Computed values

[GGA-PBE] α-Mg, +1.5% biaxial strain in the (0001) plane: ρ0λ within the basal plane = 9.884 10⁻¹⁶ Ω m², ρ0λ along c = 9.100 10⁻¹⁶ Ω m², mean in-plane stress (negative in compression) = 1.192 GPa
[GGA-PBEsol] trigonal WGeC2 (P3m1): compression modulus = 206 GPa
[GFN1-xTB (tight binding)] B2NAs (P-4m2), +3% uniaxial strain along [110]: atomic volume = 9.7 Å³/atom
[r²SCAN] B2 RuGa: λe-ph = 0.508, electronic MFP λe (T = 300 K) = 5.898 nm
[EAM (force field)] tetragonal Pt-Cu-Al compound Pt2CuAl (P4/mmm) (remark: doubtful: it relaxed to a cell whose proportions differ from the given one's by over 8%; without LO-TO splitting): highest optical phonon frequency at Γ = 300 1/cm
[GGA-PBEsol] cubic Mg-Ag-In compound MgAg2In (Fm-3m) (remark: without LO-TO splitting): highest optical phonon frequency at Γ = 208 1/cm
[GW (G0W0@PBE)] hexagonal BN (P6_3/mmc): theoretical band gap = 2.00 eV; vs experiment: BN (hexagonal (h-BN), P63/mmc): band gap 5.8 eV (reflection)
[GGA-PBEsol] cubic TaSi (tantalum silicide) (Pm-3m): density of states within about 0.2 eV of the Fermi energy = 0.754 states/eV per atom, direction-averaged Drude plasma frequency = 6.651 eV, orientationally averaged ρλ figure of merit = 6.801 10⁻¹⁶ Ω m²
[r²SCAN] tetragonal Pt2Si (platinum silicide) (I4/mmm), -1.5% biaxial strain in the (001) plane (remark: without LO-TO splitting): highest optical phonon frequency at Γ = 345 1/cm
[GGA-PBEsol] trigonal TaVMoP3 (tantalum vanadium molybdenum phosphide) (P3m1): c33 = 435.7 GPa, c44 = 202.3 GPa, direction-averaged Drude plasma frequency = 3.389 eV, unscreened plasma energy in the basal plane = 3.509 eV, intraband plasma frequency ωp (E ∥ c) = 3.135 eV, orientationally averaged ρλ figure of merit = 17.22 10⁻¹⁶ Ω m²
[GFN1-xTB (tight binding)] cubic Cu4ICl3 (P-43m): compression modulus = 57 GPa
[GGA-PBEsol] trigonal CaMg2Sb2 (calcium magnesium antimonide) (P-3m1): c13 = 23.21 GPa, c33 = 69.21 GPa, c44 = 29.68 GPa, Voigt-Reuss-Hill Poisson ratio ν_VRH = 0.235, longitudinal sound velocity vl (polycrystalline) = 4.475 km/s, transverse acoustic velocity vT in polycrystalline form = 2.633 km/s; vs experiment: longitudinal speed of sound 4.33 km/s (polycrystal), transverse speed of sound 2.716 km/s (polycrystal)
[LDA] hexagonal NbTiN2 (niobium titanium nitride) (P-6m2): enthalpy of formation = -1.84 eV atom⁻¹
[GGA-PBEsol] hexagonal TiB2, at 4.5 GPa: theoretical band gap = 0.00 eV; vs experiment: TiB2 (P6/mmm) at ambient pressure: band gap 0 eV (a metal, no gap)
[PET-OMat-S (machine-learned potential)] cubic KTaO3, at 10 GPa: atomic volume = 12.4 Å³/atom; vs experiment: KTaO3 (Pm-3m) at ambient pressure: volume 12.69 Å³/atom (298 K, diffraction)
[PET-OMAD-S (machine-learned potential)] monoclinic YTaS4 (yttrium tantalum sulfide) (P2/c): compression modulus = 78 GPa
[PET-OMAD-S (machine-learned potential)] CuPt-ordered InAlP2 (R3m): compression modulus = 73 GPa
[PET-MAD-S 1.6 (machine-learned potential)] tetragonal GeSiC2 (P-4m2), +1% uniaxial strain along [001]: atomic volume = 11.2 Å³/atom
[GGA-PBEsol] Ga4Sb3N (P-43m): theoretical band gap = 0.00 eV
[PET-OMAD-S (machine-learned potential)] ScGaN2 (R-3m), +2% biaxial strain in the (0001) plane, other dimensions held: E_strained − E_unstrained = 13.55 meV atom⁻¹, mean in-plane stress (negative in compression) = 9.961 GPa
[EAM (force field)] cubic Co-Cu-Al compound CoCuAl2 (Fm-3m): compression modulus = 81 GPa
[LDA] tetragonal InAl2SbAs2 (I-4m2): harmonic average of the effective mass of holes over crystal directions = 0.126 m_0
[GGA-PBEsol] cubic W (Im-3m): cell parameter a = 3.156 angstrom, calculated density = 19.41 g cm⁻³, mean distance to the closest neighbouring atom = 2.734 angstrom; vs experiment: a = 3.165 Å (bcc, 298 K), density 19 g/cm³ (fibre or wire)
[PET-OMAD-S (machine-learned potential)] cubic HfOS (P2_13): Hill-averaged shear modulus GH = 57.22 GPa, aggregate Young's modulus Y (VRH) = 151.4 GPa, c11 = 213.3 GPa, c12 = 106.8 GPa, c44 = 60.03 GPa, Voigt-Reuss-Hill Poisson ratio ν_VRH = 0.323